Within PBE, ordered Ga$_{0.75}$Al$_{0.25}$N [Pmc2$_{1}$] (uniaxially strained by -3% along [100]) is found to have an a-axis length of 3.099 angstrom, a cell parameter along the b axis of 11.16 angstrom, a lattice parameter c of 5.218 angstrom, a density ρ of 5.375 g/cm³, a mean nearest-neighbor separation of 1.923 angstrom and a minimum first-shell coordination distance d$_{min}$ of N of 1.895 angstrom. Within PBE+D3(BJ), HfSnSSe$_{3}$ [P3m1] is found to have a V/N of 24 Å^3/atom. ordered InP$_{0.25}$As$_{0.75}$ [Pmm2] (-1.2% (001) biaxial strain) was studied in PET-MAD-S 1.6 (machine-learned potential), where its strain energy per atom equals 1.747 meV atom⁻¹ and its mean in-plane stress σ$_{∥}$ (positive = tensile) equals -0.851 GPa. NbWGeSi$_{3}$ [Cm] was studied in PBE, where its formation energy per atom equals -0.3 eV/atom. Within PBE+D3(BJ), ReSSe [P-6m2] is found to have a DOS within ~0.2 eV of E$_{F}$ of 0.848 states/eV per atom. Within PBE, GaAlO$_{3}$ [R-3] (uniaxially strained by +2.4% along [0001]) is found to have an a-axis length of 4.912 angstrom, a lattice parameter c of 13.73 angstrom, a density ρ of 5.025 g/cm³, a mean nearest-neighbor separation of 1.906 angstrom, a minimum first-shell coordination distance d$_{min}$ of Ga of 1.941 angstrom and a maximum distance from Ga to its first-shell neighbors of 2.148 angstrom. ordered Mg$_{0.5}$Zn$_{0.5}$SnO$_{3}$ [R3] was studied in PBEsol, where its density ρ equals 6.172 g/cm³, its mean nearest-neighbor separation equals 2.035 angstrom, its a-axis length equals 5.290 angstrom, its lattice parameter c equals 14.09 angstrom and its average nearest-neighbor distance at the 6-coordinate Sn site equals 2.086 angstrom. ordered SrHf$_{0.5}$Ti$_{0.5}$O$_{3}$ [P4/mmm] was studied in r2SCAN, where its V/N equals 13 Å^3/atom. Within RPBE, TaNbN [P3m1] (uniaxially strained by +1% along [0001]) is found to have a DOS within ~0.2 eV of E$_{F}$ of 0.390 states/eV per atom and a ⟨v$_{F}$⟩ of 6.297 10⁵ m/s. Within PET-OMat-S (machine-learned potential), Co$_{4}$AlSiO$_{8}$ [F-43m] (uniaxially strained by +1.2% along [111]) is found to have a strain energy per atom of 0.930 meV atom⁻¹ and a uniaxial stress σ (positive in tension) of 2.494 GPa. Within LDA, GeTiO4 [Pmn21] (on the lattice of GeSiO4) is found to have an average electron effective mass of 1.09 mₑ. Li$_{2}$H$_{2}$OS [Pm] was studied in PBEsol (remark: doubtful: it includes the strain energy of another functional's geometry), where its formation energy per atom equals -1.1 eV/atom. Ca$_{2}$MnZnO$_{6}$ [P4/mmm] was studied in PBEsol, where its DOS within ~0.2 eV of E$_{F}$ equals 0.797 states/eV per atom, its spin polarization near the Fermi level equals 58.18 % and its maximum local spin moment equals 1.823 μB. Within SevenNet-l3i5 (machine-learned potential), ordered W$_{0.75}$Mo$_{0.25}$O$_{3}$ [I4mm] (-1.2% (001) biaxial strain) is found to have a V/N of 14 Å^3/atom. Within optB88-vdW, Li2TaVO6 [R3] (+1% uniaxial strain along [0001]) is found to have a V/N of 10 Å^3/atom. Within PBEsol, RuCo$_{3}$Si$_{4}$ [R3] (+2% (0001) biaxial strain) is found to have a strain component in the direction normal to (0001) of -1.602 %. ordered Zr$_{0.25}$Ti$_{0.75}$Si [Pm] (uniaxial ε_[010] = -3%, ε$_{⊥}$ = 0) was studied in PBE, where its DOS within ~0.2 eV of E$_{F}$ equals 0.319 states/eV per atom, its strain energy per atom equals 13.14 meV atom⁻¹ and its uniaxial stress σ (positive in tension) equals -8.379 GPa. Al5GaP6 [P31m] was studied in PET-MAD-S 1.6 (machine-learned potential), where its minimum optical phonon frequency ω$_{min}$ at the Γ point (imaginary modes negative) equals 104.6 cm⁻¹. Fe$_{2}$RhPd [P4/mmm] was studied in LDA (remark: not the ground state), where its DOS within ~0.2 eV of E$_{F}$ equals 1.111 states/eV per atom, its ⟨v$_{F}$⟩ equals 3.050 10⁵ m/s, its spin polarization near the Fermi level equals -22.17 % and its maximum local spin moment equals 2.864 μB. ordered FeSn$_{0.5}$Si$_{0.5}$ [P-6m2] was studied in PBEsol, where its a-axis length equals 5.013 angstrom, its lattice parameter c equals 8.189 angstrom, its density ρ equals 7.226 g/cm³ and its mean nearest-neighbor separation equals 2.444 angstrom. Within r2SCAN, LiBaLaTeO$_{6}$ [F-43m] (under an applied pressure of 16 GPa) (remark: doubtful) is found to have an average electron effective mass of 2.68 mₑ. Ni$_{2}$In$_{2}$O$_{5}$ [Cmc2$_{1}$] was studied in PBE+U, where its V/N equals 13 Å^3/atom. cubic HfO2 [Fm-3m] was studied in r2SCAN (remark: doubtful: it includes the strain energy of another functional's geometry), where its ΔE (vs. Pca21 phase) equals 54.60 meV atom⁻¹. Within vdW-DF-C09, NbReS$_{2}$Te$_{2}$ [P-6m2] is found to have a DOS within ~0.2 eV of E$_{F}$ of 0.974 states/eV per atom. ordered AlP$_{0.25}$As$_{0.5}$Sb$_{0.25}$ [Pm] (uniaxially strained by +0.8% along [001]) was studied in LDA, where its strain energy per atom equals 0.496 meV atom⁻¹ and its uniaxial stress σ (positive in tension) equals 0.859 GPa. Within PBEsol, SrFe$_{2}$TiO$_{6}$ [R3] is found to have a formation energy per atom of -2.2 eV/atom. Within r2SCAN, LaZnSbS [P4/nmm] (-4.5% (100) biaxial strain) is found to have a lattice parameter c of 9.130 angstrom, a density ρ of 6.006 g/cm³, a mean nearest-neighbor separation of 2.730 angstrom, a minimum first-shell coordination distance d$_{min}$ of S of 2.788 angstrom, a maximum distance from S to its first-shell neighbors of 2.826 angstrom and a strain component in the direction normal to (100) of 5.957 %. Within SevenNet-0 (machine-learned potential), Pt$_{6}$CuSi [P4/mmm] (under an applied pressure of 1.5 GPa) is found to have a V/N of 15 Å^3/atom. WTaS2Se2 [P3m1] was studied in LDA (remark: doubtful: it includes the strain energy of another functional's geometry), where its formation energy per atom equals -0.9 eV/atom. defect chalcopyrite cadmium gallium selenide (+1% (110) biaxial strain) was studied in PBEsol, where its V/N equals 26 Å^3/atom. Measurements on unstrained CdGa2Se4 (I-4) find a volume of 25.28 Å³/atom (diffraction). B$_{4}$AlSb$_{5}$ [Imm2] was studied in PET-OMAD-S (machine-learned potential), where its V/N equals 20 Å^3/atom. KLiTe2 [P63/mmc] (at 6 GPa) was studied in PW91, where its minimum optical phonon frequency ω$_{min}$ at the Γ point (imaginary modes negative) equals -30.84 cm⁻¹.